Calculated properties

SevenNet-l3i5 (machine-learned potential) gives Rb$_2$Li$_2$RhO$_4$ (C2/m) a minimum optical phonon frequency ω$_{min}$ at the Γ point (imaginary modes negative) of 58.36 cm^-1.
rev-vdW-DF2 predicts that In$_2$BiSe (Fd$\bar{3}$m) (remark: doubtful: it includes the strain energy of another functional's geometry) has a relative energy E$_{rel}$ (reference: C2/m ordering) of 36.23 meV per atom.
r2SCAN meta-GGA gives D019 V$_3$Sn (P6$_3$/mmc) (-1.5% (0001) biaxial strain) a mean density of states in a window of roughly ±0.2 eV centred on E$_F$ of 1.212 states/eV per atom, an E(ε) − E(0) of 6.453 meV per atom and a half-trace of the in-plane stress tensor (compression negative) of -4.428 GPa.
r2SCAN meta-GGA gives Cu$_4$Ca$_2$SiGeS$_8$ (Amm2) an E$_{form}$ of -0.9 eV/atom.
BEEF-vdW predicts that ZrHfSnSe6 (P3m1) has an arithmetic mean of the Voigt and Reuss shear moduli of 13.46 GPa, an E$_{Hill}$ of 33.20 GPa, an elastic constant C$_{11}$ of 95.23 GPa, an elastic constant C$_{12}$ of 19.69 GPa and an elastic constant C$_{13}$ of 3.69 GPa.
r2SCAN meta-GGA gives In$_7$Te (Fm$\bar{3}$m) (uniaxial strain ∥ [111]: -1.6%) an average distance from each atom to its closest neighbor of 3.369 Å and a shortest Te nearest-neighbour distance of 3.369 Å.
PET-OMat-S+D3(BJ) (machine-learned potential) gives LiVPtCd (F$\bar{4}$3m) (remark: without LO-TO splitting) an ω$_{max}$(Γ) of 409 cm^-1.
HSE06 hybrid DFT predicts that ScCo (Cmcm) (in the YCo lattice) has a maximum local spin moment of 1.683 Bohr magnetons.
DFT-LDA gives MnZn (P4/mmm) (spins parallel) an average volume per atom of 12 A^3/atom. As measured, MnZn (Pm-3m) has a volume of 14.47 Å³/atom (diffraction).
OFR2 predicts that Ti$_4$MnMoNi$_2$ (P4/mmm) has a mean density of states in a window of roughly ±0.2 eV centred on E$_F$ of 0.731 states/eV per atom.
r²SCAN+rVV10 gives YCo$_2$NiGa$_4$ (R$\bar{3}$m) (uniaxial strain ∥ [0001]: -1.5%) an average volume per atom of 15 A^3/atom.
SevenNet-l3i5 (machine-learned potential) gives Au5Si (C2/m) (remark: without LO-TO splitting) an ω$_{max}$(Γ) of 289 cm^-1.
DFT (PBEsol) gives CuAgPO$_3$ (Pc) an arithmetic mean of the Voigt and Reuss shear moduli of 18.67 GPa, an E$_{Hill}$ of 47.36 GPa, an isotropic Poisson ratio (VRH) of 0.268, a longitudinal acoustic velocity (polycrystalline average) of 3.541 km/s and a transverse acoustic velocity v$_T$ in polycrystalline form of 1.993 km/s.
PET-OMat-S (machine-learned potential) gives ZrCu2Sn (P63/mmc) an average volume per atom of 17 A^3/atom.
DD-RSH-CAM+SOC predicts that Ba$_3$SrGe$_2$O$_6$ (P$\bar{3}$m1) (in the Ba$_3$SrSn$_2$O$_6$ lattice) has a theoretical E$_g$^dir of 4.094 eV.
DFT (PBEsol) predicts that V$_2$AgO$_6$ (P$\bar{1}$) (under 8 GPa) has a magnetization M of 0.0 μB/atom.
r2SCAN meta-GGA gives SrIn$_4$As$_2$ (C2/m) (in the BaIn$_4$As$_2$ lattice) an average distance from each atom to its closest neighbor of 2.912 Å and an average Sr-site bond length (14 nearest neighbors) of 3.654 Å.
MACE-MPA-0 (machine-learned potential) predicts that CoPt3 (Pm-3m) (+1.5% uniaxial strain along [110]) has an average volume per atom of 15 A^3/atom. In experiments on unstrained CoPt3 (Pm-3m), the volume is 14.06 Å³/atom (diffraction).
SCAN predicts that fcc argon (Fm$\bar{3}$m) (under 6 GPa) has a CBM effective mass of 0.47 mₑ. Experiment gives Ar (solid, Fm-3m) at ambient pressure an electron mass of 0.45 m_e (from Wannier series of CH3I impurity, impurity exciton spectra).
DFT-LDA predicts that CsOsF6 (R-3m) (remark: doubtful) has a directionally averaged hole effective mass (harmonic mean) of 7.991 mₑ.
r2SCAN meta-GGA gives cubic calcium ruthenium trioxide (Pm$\bar{3}$m) a mean density of states in a window of roughly ±0.2 eV centred on E$_F$ of 0.227 states/eV per atom, a spin polarization P close to the Fermi level of -72.44 % and a maximum local spin moment of 1.270 Bohr magnetons.
r2SCAN meta-GGA gives HgZn3S4 (P3m1) (-1% biaxial strain in the (0001) plane) an average volume per atom of 21 A^3/atom.
DFT (PBEsol) predicts that Li$_2$CdSiS$_2$Se$_2$ (Pm) has an E$_{form}$ of -0.9 eV/atom.
MACE-MPA-0 (machine-learned potential) gives Ru3Pd3Al5Sn (Cmm2) (-1% biaxial strain in the (001) plane) an E(ε) − E(0) of 2.478 meV per atom and a half-trace of the in-plane stress tensor (compression negative) of -2.708 GPa.
r2SCAN meta-GGA predicts that Pb$_2$ZrSnO$_6$ (Pm) has a CBM effective mass of 0.42 mₑ.
evGW0@r²SCAN predicts that BiS2 (C2/m) (+0.8% uniaxial strain along [001]) has a theoretical E$_g$^dir of 1.802 eV.
r2SCAN meta-GGA predicts that Hf$_2$In$_2$C (R$\bar{3}$m) (+1.5% (0001) biaxial strain) has an average volume per atom of 20 A^3/atom.
r2SCAN meta-GGA gives Co3GeTe4 (I-42m) (no spin) an a of 5.770 Å, a cell length c of 11.52 Å, a ρ of 6.580 g/cm3 and an average distance from each atom to its closest neighbor of 2.468 Å.
r²SCAN+D3(BJ) predicts that Ti3S2Se2Te2 (P3m1) has a theoretical bandgap of 0.0 eV.
DFT (PBEsol) predicts that CoPt (Pnma) has a theoretical bandgap of 0.0 eV. As measured, CoPt (phase not stated) has a band gap of 0 eV (metallic, no gap).
r2SCAN meta-GGA predicts that Ta$_3$NbN$_4$ (Imm2) (+1% biaxial strain in (010), no Poisson relaxation) has a mean density of states in a window of roughly ±0.2 eV centred on E$_F$ of 0.034 states/eV per atom, an E(ε) − E(0) of 5.688 meV per atom and a half-trace of the in-plane stress tensor (compression negative) of 8.327 GPa.
PET-MAD-S 1.6 (machine-learned potential) predicts that Sn$_5$Zn$_2$Se$_3$Te$_4$ (Imm2) has an E$_{form}$ of -0.3 eV/atom.